EAM (force field) predicts that hcp Fe (space group P63/mmc) (+2.25% biaxial strain in the (10-10) plane, other dimensions held) has an energy relative to the unstrained cell of 11.04 meV/atom and a mean in-plane stress, positive in tension of 6.389 GPa.

r2SCAN meta-GGA gives Mo1 N6 Nb2 Ta2 Zr1 (space group P-6) (constrained to the Ta2Nb2VMoN6 lattice) a mean distance to the nearest neighbour of 2.053 Å and a mean distance from the Zr site to its 6 nearest neighbours of 2.180 Å.

GGA-PBEsol predicts that Ba2 Fe1 Mn1 O6 (space group P4/mmm) (under uniaxial strain of -2.4% in the [100] direction) has a density of states within about 0.2 eV of the Fermi level of 0.354 states/eV per atom, a spin polarisation near the Fermi level of 57.73 %, an energy relative to the unstrained cell of 4.678 meV/atom and a uniaxial stress, positive in tension of -5.081 GPa.

SevenNet-0 (machine-learned potential) predicts that Ba1 Ca1 O6 Zr2 (space group Amm2) has a lowest optical phonon at the zone centre (negative if imaginary) of -48.09 cm⁻¹.

GGA-PBEsol gives 14H-SiC (+1.6% biaxial strain parallel to (0001)) a volume of 10.7 Å³ per atom. Measurements on unstrained SiC (P3m1) find a volume of 10.35 Å³/atom (diffraction).

HSE06@PBE gives GeSi5N8 (space group Pm) (-1.6% biaxial strain in the (001) plane) a calculated band gap of 5.61 eV.

rigid-ion Morse (force field) gives tetragonal GeO2 (+1.12% shear deformation between [110] and [001]) (remark: without LO-TO splitting) a top optical phonon of 975 cm⁻¹. Experimentally, unstrained GeO2 (rutile, P42/mnm) has a highest zone-centre phonon of 870 cm⁻¹ (single crystal, B2g, Raman).

HSE06 hybrid DFT gives C1 Ge3 Si3 Sn1 (space group R3m) a calculated band gap of 0.00 eV.

SevenNet-l3i5 (machine-learned potential) gives rock-salt YSb (space group Fm-3m) a bulk modulus of 61 GPa. Measurements on it find a bulk modulus of 58 GPa.

WC predicts that Al2 Ca1 Hf1 O6 (space group Imm2) has a hole mass (harmonic mean over directions) of 1.249 m_e.

GGA-PBEsol predicts that rutile-type RuO2 (+1.2% biaxial strain parallel to (001)) has a volume of 10.4 Å³ per atom. As measured, unstrained RuO2 (P42/mnm) has a volume of 10.46 Å³/atom (diffraction).

GGA-PBE gives TiVO4 (space group Pc) (+2.25% biaxial strain in the (001) plane) a longest distance from V to its first shell of neighbours of 2.093 Å and a strain normal to the (001) plane of -1.457 %.